DFT results

orthorhombic LuFeO₃ (Pnma)
functional: PBE+D3
computed bandgap energy: 0.55 eV
expt.: optical gap 2.06 eV (taking the gap as direct, at an unstated temperature, from a Tauc plot of absorbance, on a powder)

alpha-tin monosulfide (Pnma)
functional: PBE0
computed bandgap energy: 1.93 eV
expt.: band gap 1.16 eV (orthorhombic (GeS-type, Pnma), single crystal, 20 K, x-polarised optical absorption)

antigorite (Mg₄₈Si₃₄O₈₅(OH)₆₂)
functional: r²SCANh
computed bandgap energy: 6.08 eV

sodium lutetium sulfide (R3̄m)
functional: HSEsol
computed bandgap energy: 3.12 eV